Simulation summary

DFT (r2SCAN) run on LiTbO2 (P1) finished: mean atomic volume = 13.1 Å3/atom
DFT (r2SCAN) run on EuAu5 (P6/mmm) finished: mean atomic volume = 21.0 Å3/atom [measured: volume 20.53 Å³/atom (diffraction)]
r²SCAN+rVV10 run on KY2CuSe4 (Cmcm) finished: mean atomic volume = 25.2 Å3/atom
DFT (r2SCAN) run on Rh2IrPtAl4 (P4/mmm) finished: mean atomic volume = 13.6 Å3/atom
DFT (r2SCAN) run on Sc2Hf2Ru7As6 (Fmmm) finished: mean atomic volume = 15.7 Å3/atom
r²SCAN+U run on chromia (Immm) finished: mean atomic volume = 10.2 Å3/atom [measured: Cr2O3 (R-3c): volume 9.62 Å³/atom (diffraction)]
r²SCAN+rVV10 run on bismuth selenochloride (Pnma) finished: mean atomic volume = 26.6 Å3/atom
vdW-DF-cx run on Bi3Te2S (P-3m1) finished: mean atomic volume = 31.4 Å3/atom